| Compound | Space group | Case | observed | Method | Remark | Result |
|---|---|---|---|---|---|---|
| C6Al2Cl10N2S4 | P-1 | - | - | GLLB-SC | doubtful | direction-averaged hole mass m_h (harmonic mean) 4.260 m_0 |
| CdAs2 | I4122 | +2% biaxial strain in the (110) plane | - | mBEEF | - | strong-absorption onset (α = 10 μm⁻¹) 1.749 eV; reflectivity R(λ = 589 nm) 42.71 %; n(589 nm) 4.510; Im(ñ) at 589 nm 1.063; n(193 nm) 1.272; Im(ñ) at 193 nm 2.182 |
| Cr5NiS8 | P2/m | - | - | PET-OMat-S (machine-learned potential) | - | E_f -0.64 eV atom⁻¹ |
| YCo2Si2 | I4/mmm | at 20 GPa | - | DFT (PBEsol) | - | V/N 12.9 A^3/atom |
| Ta₂Ni₃PdAu₂ | C222 | - | - | DFT (PBEsol) | - | electronic DOS in a window of about ±0.4 eV centered on the Fermi energy 0.721 states/eV per atom |
| L12 USn₃ | - | - | - | DFT (PBEsol) | not the ground state; doubtful | magnetic moment 0.31 μB per atom |
| CdTiGa₂ | P4/mmm | - | - | WC | - | V/N 16.5 A^3/atom |
| Ta₂WMoN₄ | P3m1 | at p = 8 GPa | - | PET-OMAD-S (machine-learned potential) | - | V/N 10.0 A^3/atom |
| In₄S₂Se₃Te | Pm | - | - | DFT-LDA | doubtful: it includes the strain energy of another functional's geometry | E_f -0.51 eV atom⁻¹ |
| Y2TaNbPb2 | P-4m2 | - | - | SCAN | - | electronic DOS in a window of about ±0.2 eV centered on the Fermi energy 0.920 states/eV per atom |
| Ni₈AgSn₃ | P-6m2 | - | - | r2SCAN meta-GGA | - | electronic DOS in a window of about ±0.4 eV centered on the Fermi energy 0.704 states/eV per atom |
| BaRh₂Sn | R-3m | - | - | DFT (PBEsol) | - | E_f -0.42 eV atom⁻¹ |
| HfZr5GaSb2 | Amm2 | - | - | HSE06 hybrid DFT | - | electronic DOS in a window of about ±0.2 eV centered on the Fermi energy 0.270 states/eV per atom |
| Hf₃PtSe₈ | P1 | P1 configuration | - | PET-OMAD-S+D3(BJ) (machine-learned potential) | doubtful: a label or description may not fit the structure that was computed | total energy with respect to the C2/m-ordered phase 17.11 meV per atom |
| 21H-SiC | P3m1 | (0001)-plane biaxial strain: -3% | unstrained SiC (cubic, F-43m): smallest direct gap 6.0 eV (300 K) | DFT (PBEsol) | - | theoretical E_g (direct) 2.537 eV |
| Ti₄TaAl₅ | P4/mmm | - | - | EAM (force field) | doubtful: it relaxed to a cell whose proportions differ from the given one's by over 8% | stiffness matrix element C11 167.0 GPa; stiffness matrix element C12 38.25 GPa; stiffness matrix element C13 60.91 GPa; stiffness matrix element C33 84.52 GPa; stiffness matrix element C44 27.06 GPa |
| Ga2Al4P3Sb3 | P-4m2 | -3.6% biaxial strain in the (001) plane | - | DFT (PBEsol) | - | theoretical band gap 0.17 eV |
| In₄BP₃As₂ | Imm2 | - | - | revTPSS | doubtful: the gap is so narrow that the bands may be inverted | direction-averaged hole mass m_h (harmonic mean) 0.363 m_0 |
| triclinic Ag₂Mo₂O₇ | - | (100)-plane biaxial strain: -2% | unstrained Ag2Mo2O7 (P-1): volume 13.37 Å³/atom (diffraction) | r2SCAN meta-GGA | - | V/N 13.2 A^3/atom |
| Ti₂Co₃Zn | P-3m1 | constrained to the Mn₂Co₃Zn lattice | - | r2SCAN meta-GGA | - | average nearest-neighbor distance 2.431 angstrom; d_avg (Ti site to first-shell neighbours) 2.624 angstrom |
| HfSn2S4Se2 | P-3m1 | - | - | DFT (PBEsol) | doubtful: it includes the strain energy of another functional's geometry | E_f -0.79 eV atom⁻¹ |
| AlB2-type PuB₂ | - | uniaxial strain ∥ [0001]: +2% | - | r2SCAN meta-GGA | not the ground state | electronic DOS in a window of about ±0.2 eV centered on the Fermi energy 1.013 states/eV per atom; average Fermi velocity 2.384 10⁵ m/s; spin polarization near E_F 53.42 %; largest local magnetic moment (spin contribution) 4.191 μ_B; energy difference ΔE with respect to the unstrained lattice 4.027 meV per atom; tension-positive uniaxial stress 5.451 GPa |
| CaPdAuGa₂ | I-4m2 | at p = 2.5 GPa | - | r2SCAN meta-GGA | - | electronic DOS in a window of about ±0.2 eV centered on the Fermi energy 0.429 states/eV per atom |
| In5GaN2As4 | Cm | -2% biaxial strain in the (010) plane | - | DFT (PBEsol) | - | energy difference ΔE with respect to the unstrained lattice 6.141 meV per atom; mean biaxial stress (tension positive) -2.118 GPa |
| CdScAlSe₂Te₂ | C2 | - | - | PBE0-1/3 | - | theoretical E_g (direct) 3.546 eV |
| CrPd₃ | I4/mmm | at p = 2.5 GPa | - | TM | - | electronic DOS in a window of about ±0.2 eV centered on the Fermi energy 1.214 states/eV per atom; spin polarization near E_F 50.85 %; largest local magnetic moment (spin contribution) 2.958 μ_B |
| filled skutterudite CaFe₄Sb₁₂ | - | NM calculation | - | WC | doubtful: it includes the strain energy of another functional's geometry | relative energy vs. the run started from ferromagnetic order 27.29 meV per Fe atom |
| Ba₂CaS₃ | P-3m1 | - | - | DFT-LDA | - | E_f -2.22 eV atom⁻¹ |
| PdAl₆ | P4/mmm | - | - | HSE12s+SOC | - | electronic DOS in a window of about ±0.2 eV centered on the Fermi energy 0.309 states/eV per atom |
| Sc₂RuAu | Fm-3m | - | - | PET-MAD-S 1.6 (machine-learned potential) | - | V/N 17.5 A^3/atom |
| C₄H₁₀NO₅Re | Pca2₁ | at p = 2 GPa | C4H10NO5Re (Pca21) at ambient pressure: volume 9.40 Å³/atom (100 K, diffraction) | MACE-MPA-0+D3(BJ) (machine-learned potential) | - | V/N 9.1 A^3/atom |
| MgCdS₂ | P4/mmm | constrained to the MgCdSe₂ lattice | - | AM05 | doubtful: the gap is so narrow that the bands may be crossed or inverted | theoretical band gap 0.14 eV |